Ba2GaSe4 [P21/c]
functional: r²SCANh
calculated VBM–CBM gap: 1.97 eV
lab value: band gap = 1.63 eV (UV/vis/NIR diffuse reflectance)

PbHfO3 [Pbam]
functional: B3LYP
calculated VBM–CBM gap: 4.41 eV
lab value: band gap = 3.4 eV (perovskite, optical measurement)

ScAlO3 perovskite [Pnma]
functional: revPBE
calculated VBM–CBM gap: 4.65 eV

Na2Ti6O13 [C2/m]
functional: optB86b-vdW
calculated VBM–CBM gap: 3.03 eV
lab value: band gap = 3.5 eV (powder)

NdScO3 [Pnma], r2SCAN-optimized structure
functional: HSE06
remark: 4f levels left out
calculated VBM–CBM gap: 6.12 eV
lab value: NdScO3 (Pnma): optical gap = 5.52 eV (extrapolated as a direct edge, at an unstated temperature, by spectroscopic ellipsometry, on a film)

diaspore (AlO(OH)) [Pnma]
functional: r²SCAN+D4
calculated VBM–CBM gap: 6.70 eV

RbBiGeS4 [P21/c]
functional: HSEsol
calculated VBM–CBM gap: 2.61 eV
lab value: RbBiGeS4 (monoclinic): band gap = 2.23 eV

2-MnP4
functional: LAK
calculated VBM–CBM gap: 0.79 eV
lab value: MnP4 (monoclinic 8-layer (8L), C2/c): band gap = 0.28 eV (single crystal, thermal gap, twice the resistivity activation energy, resistivity vs temperature)